Task: estimate the rVV10 result for Pb4Sb6S13 in P1 (at 1.5 GPa).
Answer: mean electron effective mass 0.35 m_e

Task: estimate the GGA-PBEsol result for CaB6 in Pm-3m.
Answer: volume 10.1 Å³/atom
When CaB6 (Pm-3m) is measured, the volume is 10.21 Å³/atom (diffraction).